Computed values

crystal & space group & case & method & remark & result & expt. \\
\hline
indium gallium aluminum antimonide InGaAlSb₃ & #156 & - & PBE & - & volume 32.2 Å³/atom & - \\
Sn₃Ge₃As₈ & #146 & ε_[0001] = -1%, uniaxial & PBE & - & lattice constant a 12.73 Å; lattice constant c 7.775 Å; density 5.357 g/cm³; mean distance to the nearest neighbour 2.544 Å; shortest distance from Ge to its first shell of neighbours 2.487 Å; longest distance from Ge to its first shell of neighbours 2.546 Å & - \\
cobalt iodide CoI₂ & #12 & - & rVV10 & - & volume 28.4 Å³/atom & - \\
NbPI & #156 & - & LDA & - & energy of formation -0.51 eV/atom & - \\
Ge₂Sb₂SeTe₄ & #8 & - & MACE-MPA-0 (machine-learned potential) & - & volume 31.4 Å³/atom & - \\
Ga₆P₅As & #156 & - & MACE-MPA-0 (machine-learned potential) & - & energy of formation -0.42 eV/atom & - \\
C4Si & R-3m & - & PBEsol & - & density 3.360 g/cm³; mean distance to the nearest neighbour 1.605 Å; lattice constant a 2.758 Å; lattice constant c 34.27 Å; mean distance from the C site to its 4 nearest neighbours 1.676 Å & - \\
vanadium tin selenide VSnSe₄ & #164 & - & PBE+D3(BJ) & - & lattice constant a 3.650 Å; lattice constant c 11.64 Å; density 6.004 g/cm³; mean distance to the nearest neighbour 2.613 Å; shortest distance from Se to its first shell of neighbours 2.544 Å; longest distance from Se to its first shell of neighbours 2.683 Å & - \\
CdZn4S5 & I-4m2 & - & PBE+D4 & - & hole mass (harmonic mean over directions) 0.354 m_e & - \\
AlCoPtNi intermetallic & #47 & - & MS2 & - & net moment 0.50 μB/atom & - \\
Mn₂Pd intermetallic & #164 & - & PBEsol & doubtful & energy of formation 0.10 eV/atom & - \\
defect chalcopyrite HgGa₂Se₄ & - & - & HSE06@PBE & - & calculated band gap 1.77 eV & band gap 1.95 eV \\